Bi2S3 (Pnma): calculated and measured properties

### Volume
| source | value | notes |
|---|---|---|
| experiment | 25.11 Å³/atom | diffraction |
| experiment | 25.35 Å³/atom | diffraction |
| DFT (PBEsol) | 23.25 Å³/atom | calculated |
| r²SCAN+rVV10 | 23.87 Å³/atom | calculated |
| HSE06+D3 | 23.62 Å³/atom | calculated |
| PET-MAD-S 1.6+D3(BJ) (machine-learned potential) | 24.97 Å³/atom | calculated |
| PBE+D3(BJ) | 24.22 Å³/atom | calculated |
| r²SCAN+D4 | 23.99 Å³/atom | calculated |

### Band gap
| source | value | notes |
|---|---|---|
| experiment | 1.3 eV | 298 K |
| experiment | 1.27 eV | - |
| experiment | 1.25 eV | orthorhombic |
| DFT-LDA | 1.09 eV | calculated |
| HSE06 hybrid DFT | 1.62 eV | calculated |
| DD-RSH-CAM with spin-orbit coupling | 1.37 eV | calculated |
| DFT (PBEsol) | 1.03 eV | calculated |
| r²SCAN+D4 | 1.32 eV | calculated |
| HSE06+D3 | 1.86 eV | calculated |
| PBE+D3(BJ) | 1.19 eV | calculated |
| DD-r²SCANH with spin-orbit coupling | 1.18 eV | calculated |
| r²SCAN+rVV10 | 1.28 eV | calculated |

### Electronic dielectric constant
| source | value | notes |
|---|---|---|
| experiment | 10.9 | orthorhombic |
| HSE06+D3 | 12.18 | calculated |
| r2SCAN meta-GGA | 12.82 | calculated |